Formula & Symmetry & Functional & Remark & Static ε$_{r}$ & experimental value \\
\hline
trirutile zinc tantalate & - & RPBE & - & 56.0 & ZnTa2O6 (Pbcn): static permittivity 37.6 (ceramic, microwave frequency) \\
CsCl-type CsI & Pm-3m & B3LYP & - & 10.3 & static permittivity 6.31 \\
K2Mo2O7 & P-1 & revPBE+D3 & - & 10.5 & static permittivity 7.5 (triclinic, ceramic, at microwave frequency) \\
diamond cubic silicon & Fd$\bar{3}$m & BLYP & - & 12.6 & static permittivity 11.8 (pure) \\
Nb$_{4}$Ba$_{5}$O$_{15}$ & P$\bar{3}$m1 & r²SCAN+D4 & - & 64.7 & static permittivity 40 (5H hexagonal perovskite, ceramic, microwave frequency) \\
magnesium thiogallate & C2/c & BLYP & - & 11.0 & - \\
Mn4Nb2O9 & P-3c1 & HSE06+D3 & D3 may have made this false & 17.4 & static permittivity 16 (at microwave frequency) \\
stibnite (antimony sulfide) & - & RPBE & it relaxed far from the starting structure & 36.5 & static permittivity 15 (in the basal plane) \\
columbite magnesium niobate & - & LDA & - & 20.9 & static permittivity 21.4 (ceramic, at microwave frequencies) \\
CoTiO3 & R-3 & r²SCAN+rVV10, with HSE06's ε∞ & - & 20.1 & static permittivity 19.5 (ceramic, microwave frequency) \\
hexagonal gallium nitride & - & GGA-PBEsol & - & 10.5 & static permittivity 9 (wurtzite) \\
NdPO4 & P21/c & r²SCANh & - & 10.5 & static permittivity 10.3 (ceramic, microwave frequency) \\
scheelite-type calcium molybdate & I4$_{1}$/a & GGA-PBEsol & - & 11.9 & static permittivity 9.5 (ceramic, microwave frequency, sintered with Y2O3-Li2O aid) \\
zircon-type ZrSiO$_{4}$ & - & HSE & - & 12.1 & static permittivity 12.5 (zircon) \\
cubic sodium chlorate & - & r²SCANh & - & 5.0 & static permittivity 5.9 (G0_3, at 1.6 MHz) \\
wolframite-type magnesium molybdate & - & r²SCAN & - & 14.3 & MgMoO4 (C2/m): static permittivity 7.07 (ceramic, at microwave frequency) \\
m-gallium telluride & - & r²SCAN+rVV10 & - & 10.7 & static permittivity 10.6 (in the basal plane) \\
orthorhombic samarium aluminate & - & BLYP & - & 21.3 & static permittivity 20.22 (by microwave dielectric measurement, on a dense polycrystal) \\
rutile tin dioxide & P4$_{2}$/mnm & r²SCAN+D4 & - & 11.1 & static permittivity 9 (ceramic) \\
orthorhombic germanium monosulfide & Pnma & RPBE & it relaxed far from the starting structure & 7.7 & static permittivity 25.1 (along c) \\
double perovskite NbInSr$_{2}$O$_{6}$ & P2$_{1}$/c & PBE0 & - & 25.9 & NbInSr2O6 (phase not stated): static permittivity 26 (ceramic, microwave frequency) \\
BaNd2ZnO5 & I4/mcm & r²SCAN+rVV10 & - & 22.5 & static permittivity 22.6 (ceramic, microwave frequency) \\
scheelite strontium tungstate & - & revPBE & - & 10.4 & static permittivity 8.1 (scheelite, ceramic, at microwave frequency) \\
aluminum molybdate & P2$_{1}$/c & RPBE & - & 7.3 & - \\